Crystal, Symmetry, Case, Method, Remark, V/N [Å3/atom], observed
Sn2BiSbSe5, Cm, -, MS-B86bl, -, 29.4, -
YFeOSe2, C2/m, -, HISS, doubtful: the cell isn't fully relaxed, 16.8, -
SrZnO2, Pnma, -, LDA, -, 13.0, volume = 13.90 Å³/atom (diffraction)
Pd6FeCoAg4, I4/mmm, -, HSE12, not the ground state, 15.6, -
tetragonal MnFe₂Ni, #139, -, PBEsol, doubtful, 10.7, -
Cd3ZnTe4, Amm2, +3% uniaxial strain along [100], r²SCAN, -, 33.8, -
Cu4Si, Im-3m, -, PBEsol, -, 14.5, -
gamma-germanium nitride, -, at 2.5 GPa, PBEsol, -, 9.9, -
monoclinic Al₈P₅Sb₃, #6, +2.25% biaxial strain in the (010) plane, MACE-MPA-0+D3(BJ) (machine-learned potential), -, 23.6, -
monoclinic RbPBr₆, #12, +3% biaxial strain in the (001) plane, PBEsol, -, 35.1, -
hexagonal AgCuNi₂O₄, #187, -, PBEsol, -, 10.6, -
rhombohedral Rb₃WO₃F₃, #146, -, PBEsol, -, 18.9, -
rhombohedral Pb₄SnTe₅, #166, -2% biaxial strain in the (0001) plane, GFN1-xTB (tight binding), -, 28.8, -
tetragonal CaAlSi, #109, -, SevenNet-l3i5 (machine-learned potential), -, 22.2, -
tetragonal RbCs₂OCl, #127, -, HSE06, -, 35.7, -
trigonal MgCd₂S₃, #164, +4.5% biaxial strain in the (0001) plane, LDA, -, 19.3, -